1. wurtzite magnesium sulfide: r2SCAN ε_s 6.3; vs experimental value: MgS (rock salt, Fm-3m): static permittivity 11
2. triclinic Zr15VO32 (space group #1): r²SCAN+U, with HSE06's ε∞ ε_s 19.9
3. tetragonal TiSnO4 (space group #109): r2SCAN ε_s 98.7
4. trigonal barium cadmium niobate (Ba3CdNb2O9) (space group #164): r2SCAN ε_s 77.6
5. monoclinic PbTi2O6 (space group #12): r²SCANh ε_s 31.3
6. monoclinic Rb2TeS4 (space group #14): r²SCANh ε_s 7.3
7. monoclinic Ca2Zr3O8 (space group #12): r2SCAN ε_s 16.3
8. Gd2InSbO7 (space group Imma): r²SCAN, with HSE06's ε∞ ε_s 19.2
9. cubic Mg6GeO8 (space group #225): HSE06 ε_s 8.9
10. trigonal BaMnTeO6 (space group #149): r²SCAN, with HSE06's ε∞ ε_s 10.8
11. trigonal Y2O2(O2) (space group #164): r²SCANh ε_s 10.6
12. scheelite-type lead molybdate: r²SCANh ε_s 29.8; vs experimental value: static permittivity 40.6 (along c, 297.5 K, dielectric measurement at 1.59 kHz)
13. ferroelectric orthorhombic zirconia: PBE0 ε_s 24.6; vs experimental value: ZrO2 (phase not stated): static permittivity 25
14. CaGa2O4 (space group Pna21): r²SCANh ε_s 11.2; vs experimental value: CaGa2O4 (phase not stated): static permittivity 10.6 (ceramic, microwave frequency, sintered at 1275 C)
15. rhombohedral Cs2Ba(TeO3)2 (space group #166): r2SCAN ε_s 9.7
16. GdAlO3 perovskite (space group Pnma): r²SCAN, with HSE06's ε∞ ε_s 19.1; vs experimental value: static permittivity 19.5 (orthorhombic, microwave frequencies)
17. monoclinic silver bismuth tungstate (AgBiW2O8) (space group #12): r²SCANh ε_s 37.3
18. rhombohedral CdNi2TeO6 (space group #146): r²SCAN+U, with HSE06's ε∞ ε_s 10.2
19. praseodymium zirconate pyrochlore: r²SCANh ε_s 30.3
20. Mg3MoO6 (space group R-3): r2SCAN ε_s 27.1
21. WAs14O24 (space group P1): r²SCANh ε_s 5.7
22. rhombohedral ScCr(BO3)2 (space group #148): r²SCAN, with HSE06's ε∞ ε_s 10.4
23. BaTa2O6 (space group Pbam): r²SCANh ε_s 40.7; vs experimental value: BaTa2O6 (phase not stated): static permittivity 22 (film)
24. orthorhombic Y3GaS6 (space group #36): r2SCAN ε_s 12.8
25. orthorhombic Pb3CrO6 (space group #36): r2SCAN ε_s 21.1
26. ZnZrNb2O8 (space group P2): HSE06 ε_s 31.7
27. triclinic Tl2Te3O7 (space group #2): r2SCAN ε_s 19.8
28. BaPb(BO3)2 (space group R-3): r²SCANh ε_s 12.0
29. pyrochlore yttrium pyrogermanate (space group #227): r²SCAN+U ε_s 16.7
30. Cu2ZnSiTeS3 (space group P1): r2SCAN ε_s 10.1
31. germanium (Ge): r2SCAN ε_s 17.5; vs experimental value: static permittivity 16 (cubic, 298 K)
32. monoclinic ordered In0.75Al0.25N (space group #8): r2SCAN ε_s 11.7